compound, symmetry, case, functional, remark, result, observed
BeCd4S5, I-4m2, -, DFT-HSE06, -, "calculated direct gap Eg,dir 2.381 eV", -
Ga2CuLiSe4, I-42m, -, DFT-HSE06, without LO-TO splitting, top zone-centre optical mode 373 cm^-1, -
SnGe, Cm, -, DFT-HSE06, -, DOS within ~0.2 eV of EF 0.046 states/eV per atom, -
Hf2TiC3, I4/mmm, -, DFT-PBEsol, -, electron-phonon resistivity at 300 K 19.7 μΩ cm, -
Ge2N2O, Cmc21, +2% uniaxial strain along [010], MACE-MPA-0 (machine-learned potential), -, volume 14.3 Å^3/atom, unstrained Ge2N2O (Cmc21): volume = 13.68 Å³/atom (diffraction)
Fe5Pt, Cmmm, -, TM, doubtful: it includes the strain energy of another functional's geometry, formation enthalpy -0.07 eV per atom, -
kotulskite (palladium monotelluride), -, -, DFT-HSE06, -, volume 21.4 Å^3/atom, volume = 21.17 Å³/atom (diffraction)
Zn2Hg2CdSe5, R3m, -, DFT-PBEsol, -, Voigt–Reuss–Hill shear modulus 17.82 GPa; aggregate Young's modulus Y (VRH) 48.24 GPa; C11 76.42 GPa; C12 42.91 GPa; C13 39.53 GPa; C33 100.5 GPa, -
BaSeI, Immm, -, r2SCAN+rVV10, doubtful: it includes the strain energy of another functional's geometry, formation enthalpy -1.98 eV per atom, -
magnesium niobate, C2/m, -, N12, -, mean long-wavelength refractive index 2.070, -
CuCrSi2Te6, R3, -, optPBE-vdW, -, magnetization M 0.25 Bohr magnetons per atom, -
InZrSb2, Amm2, -, PET-OMat-S (machine-learned potential), -, Voigt–Reuss–Hill shear modulus 24.99 GPa; aggregate Young's modulus Y (VRH) 66.85 GPa; VRH Poisson's ratio 0.337; longitudinal sound velocity vl (polycrystalline) 3.721 km s⁻¹; polycrystalline transverse sound velocity 1.844 km s⁻¹; Debye temperature derived from elastic moduli 209.7 K, -
Ga2TeS, R3m, -, r2SCAN+rVV10, -, "calculated direct gap Eg,dir 0.947 eV", -
MoSi2-type Au2Al, I4/mmm, +0.8% uniaxial strain along [110], PET-OMat-S (machine-learned potential), -, lowest zone-center optical phonon frequency (negative if imaginary) 72.75 cm^-1, -
ZrTe2, R-3m, at 4.5 GPa, SCAN+rVV10, -, volume 28.2 Å^3/atom, -
CdSbSe3, R-3, -, rVV10, -, formation enthalpy -0.18 eV per atom, -